{"compound": "intermetallic MgYIr₄", "space_group": "#216", "method": "PBEsol", "Poisson's ratio (Hill average)": 0.352, "longitudinal speed of sound in a polycrystal [km/s]": 4.630, "transverse speed of sound in a polycrystal [km/s]": 2.211, "elastic Debye temperature [K]": 288.6}
{"compound": "intermetallic MgTiIrAl", "space_group": "#216", "method": "r²SCAN", "Poisson's ratio (Hill average)": 0.286, "longitudinal speed of sound in a polycrystal [km/s]": 5.780, "transverse speed of sound in a polycrystal [km/s]": 3.163, "elastic Debye temperature [K]": 425.8}
{"compound": "intermetallic Ti₂Al₃Ag₃", "space_group": "#6", "method": "PET-OMat-S (machine-learned potential)", "Poisson's ratio (Hill average)": 0.321, "longitudinal speed of sound in a polycrystal [km/s]": 5.060, "transverse speed of sound in a polycrystal [km/s]": 2.596, "elastic Debye temperature [K]": 338.3}
{"compound": "CsCl-type RhMg", "space_group": "#221", "method": "PBEsol", "Poisson's ratio (Hill average)": 0.287, "longitudinal speed of sound in a polycrystal [km/s]": 5.467, "transverse speed of sound in a polycrystal [km/s]": 2.987, "elastic Debye temperature [K]": 405.3}
{"compound": "barium lanthanum copper antimonide (BaLaCu₂Sb₂)", "space_group": "#164", "method": "PBEsol", "Poisson's ratio (Hill average)": 0.257, "longitudinal speed of sound in a polycrystal [km/s]": 4.052, "transverse speed of sound in a polycrystal [km/s]": 2.317, "elastic Debye temperature [K]": 259.0}
{"compound": "magnesium scandium nitride (MgSc₃N)", "space_group": "#221", "method": "PBEsol", "Poisson's ratio (Hill average)": 0.252, "longitudinal speed of sound in a polycrystal [km/s]": 7.346, "transverse speed of sound in a polycrystal [km/s]": 4.231, "elastic Debye temperature [K]": 534.1}
{"compound": "strontium calcium sulfide (Sr₃CaS₄)", "space_group": "#221", "method": "MACE-MPA-0 (machine-learned potential)", "Poisson's ratio (Hill average)": 0.225, "longitudinal speed of sound in a polycrystal [km/s]": 5.397, "transverse speed of sound in a polycrystal [km/s]": 3.215, "elastic Debye temperature [K]": 354.1}
{"compound": "intermetallic NbZrMo₄", "space_group": "#216", "method": "PBEsol", "Poisson's ratio (Hill average)": 0.383, "longitudinal speed of sound in a polycrystal [km/s]": 5.695, "transverse speed of sound in a polycrystal [km/s]": 2.485, "elastic Debye temperature [K]": 323.2}
{"compound": "intermetallic CoNiFe", "space_group": "#44", "method": "PBEsol", "Poisson's ratio (Hill average)": 0.315, "longitudinal speed of sound in a polycrystal [km/s]": 6.179, "transverse speed of sound in a polycrystal [km/s]": 3.209, "elastic Debye temperature [K]": 485.7, "experimental value": "CoNiFe (alloy, Fm-3m): Poisson's ratio = 0.34 (isotropic average from single-crystal sound velocities)"}
{"compound": "TaCuGaAl", "space_group": "Pmmm", "method": "N12", "Poisson's ratio (Hill average)": 0.247, "longitudinal speed of sound in a polycrystal [km/s]": 5.385, "transverse speed of sound in a polycrystal [km/s]": 3.119, "elastic Debye temperature [K]": 423.1}
{"compound": "radium hafnium oxide (RaHfO₃)", "space_group": "#221", "method": "PBEsol", "Poisson's ratio (Hill average)": 0.239, "longitudinal speed of sound in a polycrystal [km/s]": 5.499, "transverse speed of sound in a polycrystal [km/s]": 3.220, "elastic Debye temperature [K]": 433.2}
{"compound": "intermetallic La₃CoSn", "space_group": "#221", "method": "LDA", "Poisson's ratio (Hill average)": 0.284, "longitudinal speed of sound in a polycrystal [km/s]": 3.691, "transverse speed of sound in a polycrystal [km/s]": 2.027, "elastic Debye temperature [K]": 221.3}
{"compound": "barium indium oxide (Ba₃InO)", "space_group": "#221", "method": "BEEF-vdW", "Poisson's ratio (Hill average)": 0.287, "longitudinal speed of sound in a polycrystal [km/s]": 3.142, "transverse speed of sound in a polycrystal [km/s]": 1.717, "elastic Debye temperature [K]": 175.7}
{"compound": "vacancy-ordered double perovskite Cs2ZrBr6", "space_group": "Fm-3m", "method": "rev-vdW-DF2", "Poisson's ratio (Hill average)": 0.270, "longitudinal speed of sound in a polycrystal [km/s]": 2.392, "transverse speed of sound in a polycrystal [km/s]": 1.343, "elastic Debye temperature [K]": 135.5}
{"compound": "rubidium strontium osmium oxide (Rb₂SrOsO₆)", "space_group": "#225", "method": "PBEsol", "Poisson's ratio (Hill average)": 0.283, "longitudinal speed of sound in a polycrystal [km/s]": 4.846, "transverse speed of sound in a polycrystal [km/s]": 2.665, "elastic Debye temperature [K]": 350.9}
{"compound": "intermetallic Nb₆PdGa", "space_group": "#200", "method": "PBEsol", "Poisson's ratio (Hill average)": 0.338, "longitudinal speed of sound in a polycrystal [km/s]": 5.572, "transverse speed of sound in a polycrystal [km/s]": 2.757, "elastic Debye temperature [K]": 359.6}